DFT results

crystal; symmetry; system; functional; theoretical electronic band gap [eV]; measured
AsHg3ISe4; P63mc; under 4.5 GPa; HSE06@PBE; 1.81; AsHg3ISe4 (P63mc): optical gap 2.13 eV (taken as an indirect gap, at an unstated temperature, from a Tauc plot of absorption, on a single crystal)
SnSi5; I-4m2; -; DFT (PBEsol); 0.17; -
C3TaVW; P3m1; -; DFT (PBE); 0.00; -
Co3NiSi8; Pmmm; (001) in-plane biaxial strain of +3%, no out-of-plane cell relaxation; DFT (PBEsol); 0.00; -
tetragonal zirconium oxysulfide; -; ε_[110] = -2%, uniaxial; r2SCAN meta-GGA; 1.13; -
CuPt-ordered AlInP2; -; -; HSE06@PBE; 2.05; Al0.5In0.5P (alloy, F-43m): smallest direct gap 2.61 eV (film, 6e+17 carriers per cm³, p-type cladding layer in laser structure, photoreflectance)
WS2 (tungsten disulfide); -; sheet, +1% in-plane uniaxial strain perpendicular to the shortest lattice vector; GFN1-xTB (tight binding); 2.09; -
BrLaS4Sc2; P4/mmm; sheared by +1.5% between the [001] and [100] axes; HSE06 hybrid DFT; 1.52; -